Crystal, Space group, Case, Method, Remark, Result, lab value
Se5S3, P1, -, rVV10, -, shear modulus (Hill average) 7.05 GPa; Young's modulus (Hill average) 18.57 GPa; highest zone-centre vibration of the computed cell 387.0 cm⁻¹; energy of mixing from S and Se in the C2221 structure 22.38 meV/atom; Poisson's ratio (Hill average) 0.317, -
Ba2CuZnSn2, P-6m2, -, DFT (r2SCAN), -, resistivity from phonons at 300 K (in the basal plane) 21.60 μΩ cm; resistivity from phonons at 300 K (along c) 3451 μΩ cm; electron-phonon coupling constant λ 0.252; electrons' mean free path at 300 K 11.70 nm, -
Mg2Ge2AsP3, C2, -, MACE-MPA-0 (machine-learned potential), -, shear modulus (Hill average) 22.93 GPa; Young's modulus (Hill average) 61.89 GPa; highest zone-centre vibration of the computed cell 345.3 cm⁻¹; energy of mixing from MgGeP2 and MgGeAs2 in the I-42d structure -0.092 meV/atom; Poisson's ratio (Hill average) 0.349; longitudinal speed of sound in a polycrystal 5.511 km/s, -
BaMgCu2, R-3m, -, hybrid DFT (HSE06), -, volume 25.7 Å³ per atom, -
In, Cmcm, -, vdW-DF-C09, -, volume 26.6 Å³ per atom, In (I4/mmm): volume 26.02 Å³/atom (diffraction)
GaAlP2, R-3m, +3% (0001) biaxial strain, DFT-LDA, -, volume 21.2 Å³ per atom, -
MgMoN2, P63/mmc, +0.8% uniaxial strain along [11-20], DFT (PBEsol), -, volume 9.6 Å³ per atom, "unstrained MgMoN2 (P63/mmc): volume 9.68 Å³/atom (298 K, diffraction)"
In3BP3As, R3m, -, SOGGA, -, density of states within about 0.2 eV of the Fermi level 0.060 states/eV per atom, -
AuCN, P6mm, -, rev-vdW-DF2, -, lowest optical phonon at the zone centre (negative if imaginary) 224.8 cm⁻¹; mean lattice thermal conductivity at 300 K 26.13 W/(m K); lattice thermal conductivity across the c axis at 300 K 0.874 W/(m K); lattice thermal conductivity along the c axis at 300 K 76.64 W/(m K); mean lattice thermal conductivity at 300 K with a single isotope of each element 26.16 W/(m K), -
GaAl2N3, P3m1, -, HSE06+BSE, -, refractive index at 589 nm with excitons 2.293, "GaAl2N3 (alloy, P63mc): refractive index 2.174 (film, in the basal plane, prism coupling at 632.8 nm)"
CsRbAuBi, Ama2, -, DFT (r2SCAN), -, lowest optical phonon at the zone centre (negative if imaginary) 23.32 cm⁻¹, -
NaCu2VSe4, P-42m, with the lattice vectors of AgCu2VSe4, DFT (PBEsol), without LO-TO splitting, top optical phonon 365 cm⁻¹, -